Computed values

Q: What does DFT (PBE) give for Ba2PbTiO6 [P4/mmm]?
A: The formation energy per atom is -2.35 eV per atom.

Task: estimate the PET-OMat-S (machine-learned potential) result for tetragonal TaNiGe2 [No. 139].
Answer: volume 15.1 Å^3/atom

Task: estimate the MACE-MPA-0 (machine-learned potential) result for rhombohedral EuMnO2 [No. 166] (remark: not the ground state).
Answer: volume 14.1 Å^3/atom

Q: What does DFT (PBE) give for hexagonal ScRu3Fe3P4 [No. 187]?
A: The a is 6.844 Å and the lattice parameter c is 3.477 Å.

Q: What does DFT (PBEsol) give for W3Mn3Pt2 [P-6m2] (-3% biaxial strain in the (11-20) plane)?
A: The volume is 13.4 Å^3/atom.

Task: estimate the PBE+D3(BJ) result for monoclinic TaPtSe4 [No. 12].
Answer: volume 21.7 Å^3/atom

Task: estimate the DFT (r2SCAN) result for tetragonal InBP2 [No. 115] (+3% biaxial strain in the (001) plane).
Answer: ΔE vs. the undeformed cell 16.55 meV atom⁻¹ and direction-averaged in-plane stress σip (positive for tension) 4.811 GPa

Task: estimate the DFT (r2SCAN) result for orthorhombic CaMgSi [No. 62] (+2.4% uniaxial strain along [001]).
Answer: ΔE vs. the undeformed cell 3.080 meV atom⁻¹ and uniaxial stress σ (positive in tension) 1.831 GPa

Q: What does DFT (PBE) give for wurtzite AlSb (-2.4% biaxial strain in the (11-20) plane)?
A: The εzz (z normal to the (11-20) plane) is 1.705 %.

Task: estimate the HSE06@PBE result for rhombohedral ZnSiN2 [No. 166].
Answer: calculated smallest direct gap 4.270 eV

Task: estimate the DFT (PBE) result for hexagonal MoPdGe [No. 189] (+1.5% biaxial strain in the (10-10) plane).
Answer: lattice parameter c 3.992 Å, density 9.711 g cm⁻³, mean nearest-neighbour distance 2.510 Å, shortest Ge–neighbor distance in the first coordination shell 2.409 Å, longest Ge–X distance (X = first-shell neighbor) 2.683 Å and εzz (z normal to the (10-10) plane) -1.576 %

Task: estimate the DFT (PBEsol) result for W2Re [Fmmm] (remark: without LO-TO splitting).
Answer: maximum zone-center phonon frequency (no LO-TO splitting) 194 cm^-1

Q: What does PET-OMat-S+D3(BJ) (machine-learned potential) give for wurtzite InN [No. 186] (+3% biaxial strain in the (0001) plane)?
A: The volume is 16.3 Å^3/atom.
When unstrained InN (P63mc) is measured, the volume is 15.39 Å³/atom (diffraction).

Q: What does DFT (PBE) give for WVS2Se2 [P-6m2]?
A: The calculated energy gap is 0.00 eV.

Task: estimate the CHGNet 0.3.0 (machine-learned potential) result for PbZr3O4F6 [Fm-3m].
Answer: volume 12.2 Å^3/atom

Task: estimate the DFT (PBEsol) result for monoclinic AgCuAl3 [No. 8] (+1.6% uniaxial strain along [100]).
Answer: density of electronic states g(E) within roughly 0.2 eV on either side of the Fermi level 0.326 states/eV per atom, ΔE vs. the undeformed cell 0.731 meV atom⁻¹ and uniaxial stress σ (positive in tension) 0.788 GPa